DFT results

Within HSE06, Br7ClTaY (P1, #1) (ε_biax = -2.4% in the (100) plane) is found to have a calculated E_g of 2.4 eV.
Within r²SCAN+rVV10, ordered GeS0.5Se0.5 (P4/mmm, #123) is found to have a calculated E_g of 0.0 eV. In experiments on GeS0.5Se0.5 (alloy, Pnma), the band gap is 1.38 eV (polarised absorption and photoreflectance).
indium gallium aluminum phosphide (InGa2AlP4) (Cm, #8) (at p = 1.5 GPa) was studied in HSE06@PBE, where its calculated E_g equals 2.2 eV.
Within GFN1-xTB (tight binding), S4Se4TaW3 (P3m1, #156) is found to have a calculated E_g of 0.0 eV.
Within HSE06, HgCdSe2 (P3m1) is found to have a calculated E_g of 0.5 eV.
Within LDA, Mo4S2SeTe5 (P3m1) (remark: doubtful: the gap is so narrow that the bands may be crossed or inverted) is found to have a calculated E_g of 0.1 eV.
Within HSE06@PBE, rutile HfO2 is found to have a calculated E_g of 5.8 eV. In experiments on HfO2 (amorphous), the band gap is 5.7 eV (electron energy loss spectroscopy).
Within r²SCAN, bismuth scandium oxide (BiScO3) (P3m1, #156) is found to have a calculated E_g of 1.7 eV.
LiCl (P63mc) (+3% shear strain between [0001] and [11-20]) was studied in GW (G0W0 from PBE), where its calculated E_g equals 8.9 eV. In experiments on unstrained LiCl (phase not stated), the band gap is 9.4 eV (minimum gap).
Within LAK, WGeSi (I4mm) (-0.75% biaxial strain in the (001) plane) is found to have a calculated E_g of 0.0 eV.
Within HSE06, GeMgO6SiZn (R3, #146) (ε_biax = +3% in the (0001) plane) is found to have a calculated E_g of 4.6 eV.
LiCd intermetallic (Pm-3m, #221) (at p = 1 GPa) was studied in r²SCAN, where its calculated E_g equals 0.0 eV.
Within PBEsol, Fe2CoPt2Ni3 intermetallic (Pmm2, #25) is found to have a calculated E_g of 0.0 eV.
Within vdW-DF-C09, AlBN2 (P-6m2, #187) is found to have a calculated E_g of 2.3 eV.
Within HSE06+D3(BJ), cadmium tin oxide (CdSn5O6) (Cm, #8) (uniaxial strain ε = -1.5% along [100]) is found to have a calculated E_g of 1.1 eV.
Within PBEsol, O6PbSnSrZr (I-4, #82) is found to have a calculated E_g of 3.3 eV.
Within GW (G0W0 from PBE), orthorhombic perovskite KNbO3 (strained +2.25% in shear between [100] and [010]) is found to have a calculated E_g of 3.2 eV.
Within PBEsol, GeSiN2O (P1) (P1 order with 71% unlike pairs) is found to have a calculated E_g of 3.8 eV.
lithium beryllium arsenide (LiBeAs) (P4/nmm, #129) (uniaxial strain ε = +1% along [100]) was studied in PBE0@PBE, where its calculated E_g equals 2.2 eV.
As2Nb3P2Ta (Cm, #8) ((010) in-plane biaxial strain of +2.25%, no out-of-plane cell relaxation) was studied in TPSS, where its calculated E_g equals 0.0 eV.
Within GW (G0W0 from PBE), ordered In0.25Al0.75P (R3m, #160) is found to have a calculated E_g of 1.9 eV.
Within GW (G0W0 from PBE), HfSSe (C2/m, #12) is found to have a calculated E_g of 1.1 eV.
Within PBE0, tetragonal perovskite BaO3Ti is found to have a calculated E_g of 4.0 eV. Experiment gives it a band gap of 3.3 eV (n-type).
CuGaSb2Te5 (P3m1, #156) (ε_biax = +3.6% in the (0001) plane) was studied in optB88-vdW, where its calculated E_g equals 0.0 eV.